* CdAg2SiSe3Te (space group Cm), Cu-on-Cd substitution (Cu_Cd), 1 in 4: DFT-r2SCAN a 8.420 Å, lattice parameter b 8.137 Å, c-axis lattice parameter 7.420 Å, mean dopant-site bond length (CN = 4) 2.504 Å, change in average atomic volume -2.480 %
* orthorhombic MgGeN2 (space group Pna21), Sc substituting for Ge, 1 in 8: r2SCAN+rVV10 net μ_spin per cell 0.926 μB, largest atomic spin magnetic moment 0.202 μB
* Mg3ZnSi2O8 (space group P-3m1), Ga substituting for Si, 1 in 6: PBEsol+D3 net μ_spin per cell 0.962 μB, largest atomic spin magnetic moment 0.118 μB
* CoMo15 (space group Pm-3m), Pb-on-Mo substitution (Pb_Mo) (site 4 of 4), 1 in 30: DFT-PBEsol mean density of states in a window of roughly ±0.4 eV centred on E_F 0.757 states/eV per atom, spin polarisation of the electronic states near the Fermi level -3.04 %, net μ_spin per cell 3.029 μB, largest atomic spin magnetic moment 1.442 μB
* zinc-blende ZnSe (space group F-43m), Sn substituting for Se, 1 in 16: DFT-r2SCAN a 5.701 Å, mean dopant-site bond length (CN = 4) 2.610 Å, change in average atomic volume 1.892 %
* Bi2HfSb (space group Cmc21): DFT-r2SCAN volume per atom 27 A^3/atom
* Ti4AgIn3 (space group I4/mmm), neutral In-on-Ti antisite, 32-atom cell: DFT-r2SCAN average displacement of first-nearest-neighbor atoms away from the defect site 0.032 Å, maximum atomic displacement in the host lattice 0.108 Å
* VP2O7 (space group P21): DFT-HSE06 (remark: doubtful) calculated largest eigenvalue gap in the neighborhood of the Fermi level 2.789 eV
* LaCrAs2 (space group R-3m), (11-20) surface, 8.0 Å film: DFT-r2SCAN E_surf 1.1 J m-2
* ZnHgSSe(11-20) surface (space group R3m), 8.1 Å film: DFT-PBEsol ionization potential 5.7 eV
* NiInO3(11-20) surface (space group R3c), 5.2 Å film: DFT-HSE06 electron affinity 5.8 eV
* Cd2MgS3, (10-10) surface slab, about 10 Å thick ({211} on the underlying cubic axes), with Hg for the outermost Cd: DFT (LDA) ionization potential 5.7 eV
* VAlGa2Mg2S6Se2 (space group Cm): DFT-PBEsol largest atomic spin magnetic moment 1.659 μB, median photon energy hν for optical transitions 4.551 eV, ΔE_mix vs. Cm MgGaAlS3Se and Cm MgGaVS3Se -0.737 meV/atom
* SrCaZrPbO6 (space group R3): DFT-HSE06 incompressibility 141 GPa
* Zr3HfSe12 (space group Cm): r2SCAN+rVV10 harmonic average of the effective mass of holes over crystal directions 0.554 m_0, ΔE_mix vs. P21/m HfSe3 and P21/m ZrSe3 0.051 meV/atom
* Ga3CuAsPTe2 (space group I212121): DFT-PBEsol calculated VBM–CBM gap 0.2 eV
* MoTe2 (space group P-6m2), isolated sheet, 1 layer: DFT (LDA) calculated E_g^dir 1.077 eV; vs experiment: bulk MoTe2 (P63/mmc): smallest direct gap 1.03 eV (room-temperature photoluminescence)
* NbMo2TiSe8 (space group Pmm2): DFT-r2SCAN mean density of states in a window of roughly ±0.4 eV centred on E_F 0.545 states/eV per atom
* SnCdPb6S8 (space group P2/m), neutral interstitial Sn (Sn_i), 32-atom cell, from the pure elements: DFT-HSE06 (remark: doubtful: it includes the strain energy of another functional's geometry) formation energy E_f 2.8 eV
* Rb2CuCl2Br2 (space group Cmce), (001) surface, 10.7 Å film: LDA+U largest atomic spin magnetic moment 0.479 μB
* In4Ba3Ge2 (space group C2/m): DFT-PBEsol a 12.34 Å, lattice parameter b 4.757 Å, c-axis lattice parameter 9.653 Å, calculated density 6.168 g/cm3, avg. NN distance r_NN 2.987 Å, conventional unit-cell parameter β 104.9 °
* RhRu5 (space group P-6m2): N12 mean density of states in a window of roughly ±0.4 eV centred on E_F 0.942 states/eV per atom
* Ni3Ru5(11-20) surface (space group P-6m2), 6.6 Å film: DFT-HSE06 work function Φ 4.5 eV
* Pd9Hf2La (space group P4/mmm), Pt-on-Pd substitution (Pt_Pd) (site 1 of 4), 1 in 18: DFT-PBEsol mean density of states in a window of roughly ±0.4 eV centred on E_F 0.133 states/eV per atom
* B1 InAs(1 1 0) surface, 12.0 Å film: r2SCAN+SOC E_surf 0.6 J m-2; vs experiment: InAs (F-43m): surface energy 0.43 J/m² (single crystal, (110) face, indentation)
* SnPtRhSc(1 0 0) surface (space group I-4m2), 6.3 Å film: DFT-HSE06 mean density of states in a window of roughly ±0.2 eV centred on E_F 0.472 states/eV per atom
* AuNi2Zr2 (space group P4/mbm), Ti-on-Zr substitution (Ti_Zr), 1 in 12: r2SCAN+SOC (remark: doubtful: it includes the strain energy of another functional's geometry) ΔE_sub 0.4 eV
* 3R β-CuCNS (space group R3m), vanadium-on-Cu substitution, 6.25% V: DFT-HSE06 (remark: doubtful) calculated largest eigenvalue gap in the neighborhood of the Fermi level 1.698 eV; vs experiment: undoped CuCNS (beta, hexagonal (rhombohedral), R3m): band gap 3.6 eV (powder, UV-visible absorption)
* GaAu2BaGe(1 0 0) surface (space group P4/nmm), 6.9 Å film: PET-OMat-S (machine-learned potential) E_surf 0.6 J m-2
* Zn5Pt6Mn(0 1 0) surface (space group Cmmm), 6.0 Å film: DFT-r2SCAN (remark: not the ground state) E_surf 1.7 J m-2
* MnLaSiN (space group P4/nmm): PBEsol+DMFT long-time d-shell moment in the paramagnet (maximum over sites) 1.947 μB, largest instantaneous d-electron local moment 2.620 μB
* AgBO2(1 1 0) surface (space group I-42d), 4.9 Å film: DFT (LDA) ionization potential 5.8 eV